Computed values

NiAs-type AlAs (P63/mmc), uniaxial [0001] strain of +2% | AM05 (remark: without LO-TO splitting) | highest-frequency Γ mode without LO–TO splitting: 356 cm-1; vs observed: unstrained AlAs (zinc blende, F-43m): highest zone-centre phonon = 363 cm⁻¹ (Raman)
NbSi5C4Ge2 (P3m1) | PBEsol (remark: without LO-TO splitting) | highest-frequency Γ mode without LO–TO splitting: 838 cm-1
Cd3In2GaP3Se3 (Cm), at 3 gigapascals | r2SCAN (remark: without LO-TO splitting) | highest-frequency Γ mode without LO–TO splitting: 370 cm-1
ZnAl2SiN4 (I-42m) | r2SCAN (remark: without LO-TO splitting) | highest-frequency Γ mode without LO–TO splitting: 833 cm-1
MgHfF6 (Fm-3m) | r2SCAN (remark: without LO-TO splitting) | highest-frequency Γ mode without LO–TO splitting: 668 cm-1
CsAg2I3 (Immm) | r2SCAN (remark: without LO-TO splitting) | highest-frequency Γ mode without LO–TO splitting: 118 cm-1
beta-ZrSi (Cmcm) | HISS (remark: without LO-TO splitting) | highest-frequency Γ mode without LO–TO splitting: 414 cm-1
Rh2CuPb (Fm-3m) | LDA+SOC (remark: without LO-TO splitting) | highest-frequency Γ mode without LO–TO splitting: 194 cm-1
MgBePb2As4 (I-4) | r2SCAN (remark: without LO-TO splitting) | highest-frequency Γ mode without LO–TO splitting: 487 cm-1
Pd3SnSe5 (R3) | MACE-MPA-0 (machine-learned potential) (remark: without LO-TO splitting) | highest-frequency Γ mode without LO–TO splitting: 181 cm-1
ZrTiCo2Cu2In2 (P-4m2), biaxially strained by +1.6% in the (110) plane | PBEsol (remark: without LO-TO splitting) | highest-frequency Γ mode without LO–TO splitting: 242 cm-1
HfZr2C3 (P3m1), biaxially strained by -0.8% in the (0001) plane | r2SCAN (remark: without LO-TO splitting) | highest-frequency Γ mode without LO–TO splitting: 682 cm-1
Na2TlTaSe4 (I-42m) | MACE-MPA-0 (machine-learned potential) (remark: without LO-TO splitting) | highest-frequency Γ mode without LO–TO splitting: 261 cm-1
Co2PtNiAlSi (I212121) | r2SCAN (remark: without LO-TO splitting) | highest-frequency Γ mode without LO–TO splitting: 431 cm-1
Mo2Ni (I4/mcm) | vdW-DF (remark: without LO-TO splitting) | highest-frequency Γ mode without LO–TO splitting: 312 cm-1
Y3Au2Ga (P4/mmm), +0.75% uniaxial strain along [100] | r2SCAN (remark: without LO-TO splitting) | highest-frequency Γ mode without LO–TO splitting: 170 cm-1